DFT results

crystal  symmetry  system  method  remark  result  expt.
AuCu3-type In3Sc  -  -3.6% axial strain along [111] at fixed cross-section  PET-OMat-S (machine-learned potential)  without LO-TO splitting  maximum zone-center phonon frequency (no LO-TO splitting) 199 cm^-1  -
CsAu3Se2 (cesium gold selenide)  P-3m1  biaxially strained by -0.75% in the (10-10) plane  GGA-PBEsol  without LO-TO splitting  maximum zone-center phonon frequency (no LO-TO splitting) 245 cm^-1  -
KMnH3  Pm-3m  -  GGA-PBEsol  -  formation enthalpy 0.03 eV/atom  -
cubic scandium fluoride  -  -  DFT-LDA  -  volume per atom 15.6 Å3/atom  volume = 16.15 Å³/atom (300 K, diffraction)
MoTi3CN  Imm2  ε_[010] = -1.5%, uniaxial  CHGNet 0.3.0 (machine-learned potential)  -  volume per atom 12.6 Å3/atom  -
HfGeO4  P2/c  -  GGA-PBE  doubtful  hole effective mass (harmonic mean over directions) 1.736 m_e  -
TiNi3Al8 intermetallic  C222  -  PET-OMat-S (machine-learned potential)  -  softest optical mode frequency at q = 0 (negative if unstable) -43.86 cm^-1  -
V2S3Se  P-6m2  -1.5% biaxial strain in the (0001) plane  PBE+D3(BJ)  -  N(E) within ~0.4 eV of EF 0.552 states/eV per atom; spin polarization near EF -14.70 %; maximum atom-resolved spin moment 0.699 μ_B; strain energy 5.493 meV/atom; mean in-plane stress σ∥ (positive = tensile) -3.164 GPa  -
YSc2InN4 (yttrium scandium indium nitride)  I4/mmm  ε_[110] = -0.8%, uniaxial  GGA-PBE  -  volume per atom 12.7 Å3/atom  -
InGa5N4As2  Cm  -  MACE-MPA-0 (machine-learned potential)  -  formation enthalpy -0.17 eV/atom  -
SnSSe  Cm  biaxially strained by -1.2% in the (100) plane  PBE+D3(BJ)  -  distance from tin to the furthest atom in its first coordination sphere 2.725 angstrom; out-of-plane strain normal to (100) 1.123 %  -
L11 PtCo  -  ε_[0001] = -4.5%, uniaxial  MEAM (force field)  -  volume per atom 13.4 Å3/atom  unstrained PtCo (P4/mmm): volume = 13.34 Å³/atom (diffraction)
YNbO4 (yttrium niobate)  I-4m2  ε_[110] = +2%, uniaxial  GGA-PBEsol  doubtful  average electron effective mass 0.46 m_e  -
GeSiN2O  Cm  biaxially strained by -1.5% in the (100) plane  GGA-PBEsol  -  total (electronic + ionic) dielectric constant 6.9  -
InGaO3  Cm  +0.75% shear strain between [010] and [100]  GGA-PBE  -  mean distance to the closest neighbouring atom 1.977 angstrom; shortest center-to-vertex distance in the Ga coordination polyhedron 1.900 angstrom; distance from gallium to the furthest atom in its first coordination sphere 2.124 angstrom  -
ferroelectric LiTaO3  R3c  +2.4% biaxial strain in the (0001) plane, other dimensions held  GGA-PBE  without LO-TO splitting  maximum zone-center phonon frequency (no LO-TO splitting) 872 cm^-1  -